DFT results

We ran LAK on ordered In₀.₅Ga₀.₅As (space group P3m1, No. 156) (-3% biaxial strain in the (10-10) plane) and found that its theoretical E_gap is 0.23 eV. Experimentally, In0.5Ga0.5As (alloy) has a band gap of 0.8 eV (polycrystal, 100 K, direct, n = 5e16 to 2.5e18 cm-3, photoconductivity).
We ran DFT (PBEsol) on 2H-gallium(III) antimonide (remark: doubtful: the gap is so narrow that the bands may be crossed or inverted) and found that its theoretical E_gap is 0.05 eV. Measurements on GaSb (P63mc) find a band gap of 0.84 eV (nanostructure, monochromated valence EELS onset).
When LiInBr₂I₂ (space group P2/m, No. 10) is calculated with GW (G0W0 from PBE), the theoretical E_gap is 2.71 eV.
We ran GW (G0W0 from PBE) on Sc₂InAlN₄ (space group P3m1, No. 156) and found that its theoretical E_gap is 2.43 eV.
We ran GW (G0W0 from PBE) on rock-salt MgS (space group Fm-3m) and found that its theoretical E_gap is 4.23 eV.
We ran DFT-LDA on SnGe5 (space group P3m1) (at 1.5 GPa) and found that its theoretical E_gap is 0.00 eV.
We ran PBE0 on YSc4InN6 (space group P4mm) and found that its theoretical E_gap is 1.83 eV.
When PdNi₅ (space group R32, No. 155) (no spin) is calculated with DFT (PBEsol), the theoretical E_gap is 0.00 eV.